Calculated properties

Task: estimate the vdW-DF result for CuSnO2 [#99] (remark: doubtful: it relaxed to a cell whose proportions differ from the given one's by over 8%).
Answer: mean atomic volume 17.4 Å^3/atom

Task: estimate the GGA-PBEsol result for Cr5P4I4 [#156] ((0001) biaxial strain, ε = +1%).
Answer: D(E) averaged from about 0.4 eV below to about 0.4 eV above EF 0.336 states/eV per atom, electron spin polarization in an energy window around EF 36.96 %, max. atomic spin moment ms 2.505 Bohr magnetons, strain energy per atom 1.724 meV atom⁻¹ and mean in-plane stress σ∥ (positive = tensile) 1.261 GPa

Q: What does EAM (force field) give for Ni2Al5 [#194] (remark: doubtful: it relaxed to a cell whose proportions differ from the given one's by over 8%; without LO-TO splitting)?
A: The top zone-centre optical mode is 332 cm-1.

Q: What does GGA-PBEsol give for cesium silver bismuth chloride (Cs2AgBiCl6) [#225] (at a pressure of 4 GPa)?
A: The mean atomic volume is 27.6 Å^3/atom.
In the lab, Cs2AgBiCl6 (Fm-3m) at ambient pressure shows a volume of 31.43 Å³/atom (293 K, diffraction).